compound  symmetry  system  functional  result  measured
Li2NpBr6  P-31m  -  r²SCAN+rVV10  unsigned on-site spin magnetic moment (Np, w/ SOC) 2.82 Bohr magnetons; net spin magnetic moment including spin–orbit interaction 2.88 μB per formula unit  -
Ba3In2SnBi6  P-3m1, trigonal  -  r²SCAN+rVV10  formation energy per atom -0.5 eV atom⁻¹  -
Yb(BH4)2  Fddd  -  r²SCAN  formation energy per atom -0.4 eV atom⁻¹  -
LaAlO3  Imma, orthorhombic  -  r²SCAN  O 2p orbital occupancy per atom 5.0; occupied O 2p band centre relative to the VBM -2.15 eV  -
LaIr2GeP  P4/nmm, tetragonal  -  r²SCAN  elastic constant C11 245 GPa; elastic constant C12 137 GPa; elastic constant C13 144 GPa; elastic constant C33 273 GPa; elastic constant C44 91.7 GPa; elastic constant C66 80.4 GPa  -
Mg2CuZn  P4/mmm  -  r²SCAN  mean ε2 over 800–2500 nm (interband only, no Drude term) 41  -
PtGeTe  Pmn21, orthorhombic  -  r²SCAN  density of states at the Fermi energy 0.11 per eV per atom  -
Ba5Cu  Cm, monoclinic  -  r²SCAN  resistivity × MFP, worst axis 220 ×10⁻¹⁶ Ω m²; transport spin polarisation -12 %  -
Pb(AsF6)F  P-1, triclinic  -  r²SCAN+rVV10  elastic shear modulus 20.1 GPa; Young modulus 51.8 GPa; Poisson's ratio 0.29; calculated density 6.04 g/cm3; bulk modulus (K) 40.0 GPa; universal elastic anisotropy (A_U) 1.0  -
Cs3BS3  P21/c, monoclinic  -  r²SCAN+rVV10  V/N 32 A^3/atom  volume 33.02 Å³/atom (diffraction)
MgCo4B4  Cmme, orthorhombic  -  r²SCAN  calculated E_gap 0.0 eV  -
Mn4CuZnN2  Amm2, orthorhombic  -  r²SCAN  ħω_p 2.78 eV; root-mean-square Fermi velocity 3.52 ×10⁵ m/s; ρλ 24.9 ×10⁻¹⁶ Ω m²; ω_p,min 1.35 eV; largest principal plasma frequency 3.91 eV; ρ_0λ along the best axis 13.2 ×10⁻¹⁶ Ω m²  -
Hf3Ru4Ge  Pmmm, orthorhombic  -  r²SCAN  colour parameter L* 75; colour parameter a* 1; CIELAB b* (+ yellow, − blue) 0.00; C*_ab 1  -
RbTlPuF6  P-31c  -  r²SCAN+U  unsigned on-site spin magnetic moment (Pu, w/ SOC) 3.36 Bohr magnetons; net spin magnetic moment including spin–orbit interaction 3.86 μB per formula unit  -
CsUOSe2  P21/m  -  r²SCAN+rVV10  nearest-neighbour U–O distance 1.83 Å; nearest-neighbour U–Se distance 2.80 Å; nearest-neighbour Cs–O distance 2.96 Å  -
Gd5Y11O24  P1, triclinic  Mössbauer hyperfine parameters of 155Gd  r²SCAN  average isomer shift relative to the SmPd3 source 0.48 mm/s  -